Q: What does r2SCAN give for Sr2MnP2 (strontium manganese phosphide) (Ibam, orthorhombic)?
A: The mass per unit volume is 3.84 g/cm³, the E_hull (compound itself excluded from the hull) is -43 meV per atom and the cohesive energy is 3.89 eV per atom.

Task: estimate the r2SCAN result for CsYSiS4 (P2_12_12_1, orthorhombic).
Answer: r2SCAN electronic dielectric constant 4.30

Q: What does r²SCAN+rVV10 give for VO(OH) (P2_13, cubic)?
A: The highest magnetic moment on any atom is 1.60 Bohr magnetons, the μ_0M_s is 0.76 T, the absolute DOS spin polarization at EF is 100 % and the magnetic energy difference ΔE = E_other − EFM (lowest-energy other order) is 59 meV per magnetic atom.

Task: estimate the r²SCAN+rVV10 result for Mn3Cr3Se8 (manganese chromium selenide) (R-3m, rhombohedral).
Answer: cell volume per atom 21.6 A^3/atom

Q: What does r2SCAN give for the Au-Al compound Au3Al4 (I4/mmm, tetragonal)?
A: The cell volume per atom is 17.3 A^3/atom.

Q: What does PBE give for full-Heusler Fe2VSi?
A: The mass per unit volume is 7.09 g/cm³, the E_hull (compound itself excluded from the hull) is -93 meV per atom, the cohesive energy is 5.43 eV per atom and the Fermi-level density of states is 0.61 per eV per atom.

Q: What does r2SCAN give for TiVMoB6 (titanium vanadium molybdenum boride) (P-6m2, hexagonal)?
A: The ΔHf is -0.73 eV per atom.

Q: What does PBE give for YOs2IrB2 (yttrium osmium iridium boride) (Cmmm, orthorhombic)?
A: The mass per unit volume is 14.01 g/cm³, the E_hull (compound itself excluded from the hull) is 53 meV per atom, the cohesive energy is 7.26 eV per atom and the Fermi-level density of states is 0.61 per eV per atom.

Q: What does r2SCAN give for Sc6ZrAs3 (scandium zirconium arsenide) (P6_3mc, hexagonal)?
A: The cell volume per atom is 21.0 A^3/atom.

Task: estimate the HSE06 result for PtSc2TcO6 (platinum scandium technetium oxide) (Cmmm, orthorhombic).
Answer: calculated min. direct gap 2.06 eV

Q: What does r2SCAN give for the Sr-Ca-Pb compound SrCaPb (F-43m, cubic)?
A: The cell volume per atom is 40.0 A^3/atom.
Experimentally, SrCaPb (Pnma) has a volume of 35.84 Å³/atom (diffraction).

Q: What does r²SCAN+U+V give for FeB2O3F2 (Cm, monoclinic) (element: Fe)?
A: The mean r2SCAN linear-response U is 6.27 eV and the metal–ligand ⟨V⟩ (LR, r2SCAN) is 0.98 eV.